DFT results

tetragonal Sc2Zn2Ga (P4/mbm)
functional: r²SCAN
states at the Fermi level per eV per atom of its element (Sc 3d): 1.05
states at the Fermi level per eV per atom of its element (Zn 3d): 0.019
states at the Fermi level per eV per atom of its element (Ga 4s): 0.009
states at the Fermi level per eV per atom of its element (Ga 4p): 0.41

CaGeTe2 (P4/mmm)
functional: r²SCAN+rVV10
electron density of states mass: 0.35 m_e
effective density of conduction states at 300 K: 5.2e+18 per cm³
distance to the next conduction band: 0.01 eV
hole mass: 0.12 m_e
hole density of states mass: 0.23 m_e
effective density of valence states at 300 K: 2.7e+18 per cm³

orthorhombic Sc2Ni3Pd3 (Pmmm)
functional: r²SCAN
energy of formation: -0.58 eV/atom

Zr6RuSe2 (P-62m)
functional: r²SCAN
electrons per atom (filled shells, Zr 4d): 3.1
band centre from the Fermi level (filled shells, Zr 4d): -1.95 eV
electrons per atom (filled shells, Ru 4d): 7.3
band centre from the Fermi level (filled shells, Ru 4d): -2.76 eV
electrons per atom (filled shells, Se 4p): 4.4
band centre from the Fermi level (filled shells, Se 4p): -5.59 eV

TaNiSe3 (Ama2)
functional: r²SCAN+rVV10
unscreened plasma energy of free electrons: 2.08 eV
least unscreened plasma energy over polarisations: 1.13 eV
lowest plasmon: 8.19 eV
sunlight absorbed by an opaque piece: 60 %
daylight through a 10 nm film: 40 %
width of hyperbolic range: 0.00 eV

EuZr(BO3)2 (R-3)
functional: r²SCAN
nearest neighbours (B–O): 1.37 Å
nearest neighbours (Zr–O): 2.10 Å
nearest neighbours (Eu–O): 2.56 Å

CrO2 (C2/m)
functional: r²SCAN+U
volume: 10.0 Å³/atom
experiment: CrO2 (P42/mnm): volume = 9.50 Å³/atom (diffraction)

BaCu13 (Fm-3c)
functional: r²SCAN
shear modulus: 41.5 GPa
Young's modulus: 111 GPa
Poisson ratio: 0.33
density: 8.19 g/cm³
hydrostatic bulk modulus: 111 GPa
universal anisotropy index: 0.00